Calculated properties

vdW-DF-cx predicts that Li2CuAs in Fm-3m (remark: without LO-TO splitting) has a highest zone-center phonon of 401 cm-1.
GFN1-xTB (tight binding) gives cubic boron nitride in F-43m (at 3 GPa) a calculated band gap of 9.8 eV. As measured, BN (cubic (zincblende), F-43m) at ambient pressure has a band gap of 6.0 eV (indirect).
LDA gives trigonal HfS6SnZr in P3m1 (+2% biaxial strain in the (0001) plane, other dimensions held) an electron effective mass of 0.54 m_e.
HSE06@PBE predicts that an ultrathin sheet of ordered Cd0.75Zn0.25Cl2 has a calculated smallest direct gap of 5.637 eV.
PBEsol gives HgZnSSe in R3m (-1.2% uniaxial strain along [0001]) a volume of 24 Å³/atom.
r2SCAN+rVV10 gives trigonal Ag2AsIPb in P3m1 a formation energy of -0.2 eV/atom.
PBEsol predicts that tetragonal FeNi3 in I4/mmm has a formation energy of -0.1 eV/atom.
r2SCAN gives 2H delafossite silver cobaltite (+1.5% biaxial strain in the (0001) plane) a lowest optical phonon at the zone centre (negative if imaginary) of 39.16 cm⁻¹.
PBEsol+D3 predicts that Cd5S2Se2Te in I-4m2 has a bulk modulus of 64 GPa.
PET-OMat-S (machine-learned potential) predicts that B2 cobalt monoaluminide has a longitudinal speed of sound in a polycrystal of 7.117 km/s, a transverse speed of sound in a polycrystal of 4.067 km/s and an elastic Debye temperature of 594.5 K. In experiments on it, the Debye temperature is 630 K (calorimetric, adiabatic low-temperature calorimetry).
revPBE predicts that tetragonal niobium monophosphide in I41md (+1% biaxial strain in the (001) plane) (remark: without LO-TO splitting) has a highest zone-center phonon of 377 cm-1. Experiment gives unstrained NbP (non-centrosymmetric body-centred tetragonal (NbAs type), I41md) a highest zone-centre phonon of 389.2 cm⁻¹ (single crystal, 300 K, polarized micro-Raman).
MACE-MPA-0 (machine-learned potential) predicts that monoclinic Co2NiPd in P21/m has a lowest optical phonon at the zone centre (negative if imaginary) of 97.67 cm⁻¹.
PBE predicts that Hf2Ta3WC6 in Cm has a formation energy of -0.6 eV/atom.
PBEsol predicts that rhombohedral InO6ScZn3 in R3m has a volume of 12 Å³/atom.
PET-OMat-S+D3(BJ) (machine-learned potential) gives hexagonal B6N5P in P-6m2 (remark: without LO-TO splitting) a highest zone-center phonon of 1764 cm-1.
PBEsol gives rock-salt YbSe in Fm-3m (+3% biaxial strain in the (001) plane, other dimensions held) (remark: 4f levels left out) a calculated smallest direct gap of 2.646 eV.